Computed values

r²SCAN+rVV10 gives KCdGeAs2 in P-1 a volume of 25.9 Å³ per atom. In experiments on KCdGeAs2 (P-1), the volume is 26.13 Å³/atom (173 K, diffraction).

r²SCAN predicts that K3IrCl6 in R-3 has a volume of 30.1 Å³ per atom.

GGA-PBE predicts that KICl2 in R-3m has a volume of 43.4 Å³ per atom. When KICl2 (P21/c) is measured, the volume is 33.47 Å³/atom (diffraction).

r²SCAN gives ilmenite NaBiO3 in R-3 a volume of 14.3 Å³ per atom. As measured, NaBiO3 (R-3) has a volume of 14.30 Å³/atom (diffraction).

r²SCAN predicts that LuPdCd in P-62m has a volume of 20.6 Å³ per atom.

r²SCAN gives zinc-blende BeSe a volume of 17.2 Å³ per atom.

DFT-LDA gives LaIrSi3 in I4mm a volume of 17.5 Å³ per atom. As measured, it has a volume of 18.04 Å³/atom (diffraction).

r²SCAN+D4 gives HfSeS in R3m a volume of 24.8 Å³ per atom.

r²SCAN gives Ba2CuPtF2 in R3m a volume of 22.4 Å³ per atom.

r²SCAN predicts that KNa2TaO4 in P2/c has a volume of 14.2 Å³ per atom.

r²SCAN predicts that TlCuTiTe3 in P21/m has a volume of 27.9 Å³ per atom.

r²SCAN predicts that LaBi3O4S2 in C2/m has a volume of 18.3 Å³ per atom.